## B19 TiAu in Pmma, +1.5% biaxial strain in the (001) plane
r2SCAN+SOC results
largest spin moment on one atom: 0.904 μB
largest orbital moment on one atom, in size: 0.004 μB
lab value: TiAu (Pmma): ordered moment 0.15 μB (for Ti, at 2 K, by neutron diffraction, on a polycrystal)

## rhombohedral Na<sub>3</sub>CrH<sub>6</sub> in R-3, #148
revTPSS results
largest spin moment on one atom: 2.903 μB

## half-Heusler ErPdSb
HSE03 results
largest spin moment on one atom: 3.020 μB

## La6IrO12 in R-3
mBEEF results
largest spin moment on one atom: 1.573 μB

## rhombohedral AsCrF<sub>6</sub> in R-3, #148
HSE06 results
largest spin moment on one atom: 2.596 μB

## trigonal Mn<sub>5</sub>HgS<sub>2</sub>Te<sub>4</sub> in P3m1, #156, with the lattice vectors of Cd<sub>5</sub>HgS<sub>2</sub>Te<sub>4</sub>
HSE06 results
largest spin moment on one atom: 4.731 μB

## rhombohedral RuAuF<sub>6</sub> in R-3, #148
PBE0 results
remark: not the ground state
largest spin moment on one atom: 2.248 μB

## rhombohedral MgVI<sub>4</sub> in R-3m, #166
PBEsol+SOC results
largest spin moment on one atom: 2.644 μB
largest orbital moment on one atom, in size: 0.026 μB